compound  symmetry  case  functional  result  expt.
Sn<sub>8</sub>Ge<sub>15</sub>VO<sub>48</sub>  P1, triclinic  -  r²SCAN  volume 13.3 Å³ per atom  -
ZrNF  Pmmn, orthorhombic  -  optB86b-vdW  density 5.30 g/cm³; energy above competing phases 80 meV/atom  -
Sc<sub>4</sub>Sr<sub>3</sub>O<sub>9</sub>  R3, rhombohedral  -  r²SCAN  density 4.45 g/cm³; energy above competing phases 39 meV/atom; cohesive energy 6.47 eV/atom  -
OsNiBa<sub>2</sub>O<sub>6</sub>  Fm-3m, cubic  -  r²SCAN  net magnetic moment 0.40 μB per atom  OsNiBa2O6 (P-3m1): saturation moment per atom = 0.071 μB (powder, 5 K, SQUID isothermal magnetization)
Hg2Ge2As3P  C2  (20-1) surface  r²SCAN+rVV10  surface energy 0.64 J/m²  -
NaYbS2  R-3m  (0001) surface  r²SCAN+rVV10  work function 3.15 eV  -
GeC<sub>6</sub>As<sub>2</sub>H<sub>18</sub>Cl<sub>4</sub>  P2<sub>1</sub>/c, monoclinic  -  r²SCAN  electronic permittivity by r2SCAN 3.01  -
AlIr<sub>3</sub>Sc<sub>2</sub>  Cmmm, orthorhombic  (151) slab  r²SCAN  work function 4.02 eV  -